Simulation summary

r2SCANh run on CsOsF₆ (R3̄, #148) finished: theoretical band-gap energy = 3.3 eV
HSE06 run on CsSbS₂ (R3̄m, #166) finished: E_form = -0.6 eV/atom
r²SCAN run on fct FePt, +2% axial strain in the [100] direction finished: DOS near E_F (about ±0.2 eV) = 0.646 states/eV per atom, average electron speed at the Fermi level = 5.051 10⁵ m/s, spin polarisation near the Fermi level = -59.76 %, largest local magnetic moment (spin contribution) = 3.317 μ_B, total energy per atom referenced to zero strain = 5.105 meV/atom, uniaxial stress (+ tensile, − compressive) = 5.154 GPa [measured: FePt (P4/mmm): ordered moment 2.8 μB (for Fe, by neutron diffraction, on a bulk sample)]
PBEsol run on YTiF6 (Fm-3m) finished: net spin moment = 0.1 μB per atom
r²SCAN run on Ga5N4Sb (I-4m2) finished: density = 6.050 g/cc, average nearest-neighbor distance = 2.064 angstrom, lattice parameter a = 3.151 angstrom, c-axis lattice parameter = 29.09 angstrom, mean N-site bond distance (CN = 4) = 1.949 angstrom
PET-OMat-S (machine-learned potential) run on ErMnIr₄ (F4̄3m, #216) (remark: not the ground state) finished: E_form = -0.3 eV/atom
RPA@r2SCAN run on TiSnO4 (I41md) finished: E_form = -2.5 eV/atom
PET-MAD-S 1.6 (machine-learned potential) run on GaInAsSb (P3m1) finished: average volume per atom = 29 Å³/atom
r²SCAN run on Cs₂Ca₂AsBi (P4mm, #99) finished: E_form = -1.0 eV/atom
PBEsol run on ordered RbBr₀.₇₅I₀.₂₅ (Cmmm, #65) finished: E_form = -1.8 eV/atom
r²SCAN run on Au₂Cu₃ (I4/mmm, #139), pressure: 6 GPa finished: ΔV/V = -3.455 %
HSE06 run on ordered Al₀.₅In₀.₅GaS₂Se (P1, #1) finished: highest Γ-point phonon frequency of the simulation cell = 432.5 cm^-1, ΔH_mix relative to InGaS₂Se (Cm) and AlGaS₂Se (Cm) = -2.297 meV/atom
HSE06+D3(BJ) run on Zn6Te5S (Cm), +1% biaxial strain in the (001) plane finished: lowest zone-center optical phonon frequency (negative if imaginary) = 41.22 cm^-1
WC run on Y₄Sc (I4/m, #87), constrained to the La₄Sc lattice finished: DOS near E_F (about ±0.2 eV) = 1.999 states/eV per atom
PBEsol run on Ca₄MgSe₅ (R3̄m, #166) finished: harmonic mean of the directional hole effective masses = 0.417 m0, Hill-averaged shear modulus G_H = 34.66 GPa, E_Hill = 85.72 GPa, C11 = 97.01 GPa, C12 = 30.50 GPa
rigid-ion Morse (force field) run on MgSc₂O₄ (Cmcm, #63) finished: average volume per atom = 11 Å³/atom
r²SCAN run on Ca₃As₂P (P6̄2m, #189), under uniaxial strain of +1.5% in the [0001] direction, other dimensions fixed finished: lowest zone-center optical phonon frequency (negative if imaginary) = 90.53 cm^-1
PET-OMat-S (machine-learned potential) run on HfCo₂Ag (P4/mmm, #123) finished: C44 = 104.4 GPa, ν_H = 0.291, polycrystalline longitudinal sound velocity = 4.726 km s⁻¹, polycrystalline shear wave velocity = 2.564 km s⁻¹, Debye temperature from elastic constants = 350.5 K
PET-OMat-S (machine-learned potential) run on Na₂MnSnI₆ (R3, #146) finished: C44 = 8.01 GPa, ν_H = 0.329, polycrystalline longitudinal sound velocity = 2.526 km s⁻¹, polycrystalline shear wave velocity = 1.276 km s⁻¹, Debye temperature from elastic constants = 126.4 K
PBEsol run on Sc₂S₂Te (P3̄m1, #164) (remark: doubtful) finished: static dielectric constant ε_0 = 25
PBEsol run on InGa2As2Sb (P3m1) (remark: without LO-TO splitting) finished: ω_max(Γ) = 245 cm^-1
HSE06 run on LiRhSe₂ (R3̄m, #166) finished: bulk elastic modulus = 60 GPa
PBEsol run on Si₂CGe (Pmm2, #25), under uniaxial strain of -2.25% in the [010] direction, other dimensions fixed (remark: doubtful: the k-mesh, or the interpolation on it, may be too coarse) finished: shortest Ge–neighbor distance in the first coordination shell = 2.053 angstrom, longest Ge bond length in the first coordination shell = 2.322 angstrom
r²SCAN run on ordered K₂Te₀.₅Se₀.₅ (P4/mmm, #123) (remark: doubtful) finished: harmonic mean of the directional hole effective masses = 2.522 m0